SCAN run on SbSiTe3 [R-3] finished: volumetric mass density = 5.29 g/cm^3
r2SCAN meta-GGA run on NbAuSn2 [P31] finished: volumetric mass density = 10.40 g/cm^3, formation energy with respect to competing phases = 15 meV/atom, energy of cohesion = 4.23 eV per atom, total DOS at the Fermi energy = 0.19 per eV per atom
r2SCAN+rVV10 run on AgBi2SbO6 [P21/m] finished: E_form = -1.29 eV per atom
r2SCAN meta-GGA run on Sr2MnOS3 [P1] finished: maximum local magnetic moment = 4.18 Bohr magnetons, magnetisation μ_0M = 0.00 T, energy gain of the FM state over the most stable alternative spin configuration = -142 meV per magnetic atom
r2SCAN+U run on FeScTaO5 [P21/c] finished: volumetric mass density = 5.83 g/cm^3, formation energy with respect to competing phases = 15 meV/atom
r2SCAN+rVV10 run on Sr2PdO3 [Immm] finished: bulk modulus = 114 GPa
r2SCAN+U+rVV10 run on Ni2SnRuO6 [R3] finished: volumetric mass density = 6.85 g/cm^3, formation energy with respect to competing phases = 66 meV/atom, total DOS at the Fermi energy = 0.18 per eV per atom
GGA-PBEsol run on Ti3BO [Cmcm], (010) face finished: surface energy = 2.16 J m-2
r2SCAN meta-GGA run on HfN [P63/mmc] finished: bulk modulus = 274 GPa [lab value: HfN (rock salt, Fm-3m): bulk modulus = 306 GPa]
GGA-PBEsol run on ScZrNi2 [Fm-3m] finished: net spin moment = 0.00 μB per atom
r2SCAN meta-GGA run on Ti4Cu8Al3Sn [Pm-3m] finished: shear modulus = 57 GPa, Young's modulus = 151 GPa
r2SCAN meta-GGA run on CaPdSn [Pnma], (101) face finished: surface energy = 0.76 J m-2
r2SCAN meta-GGA run on Rh4O3 [P-4m2] finished: volumetric mass density = 9.29 g/cm^3, formation energy with respect to competing phases = 155 meV/atom, energy of cohesion = 4.81 eV per atom, total DOS at the Fermi energy = 0.75 per eV per atom
r2SCAN+rVV10 run on Sn2O4Se [P2] finished: net spin moment = 0.00 μB per atom
r2SCAN meta-GGA run on CsAg2Fe3F12 [P1] finished: cell volume per atom = 16.2 Å³ per atom
HSE06 hybrid DFT run on K4UO2(CO3)3 [C2/c] finished: cell volume per atom = 15.5 Å³ per atom [lab value: volume = 15.09 Å³/atom (diffraction)]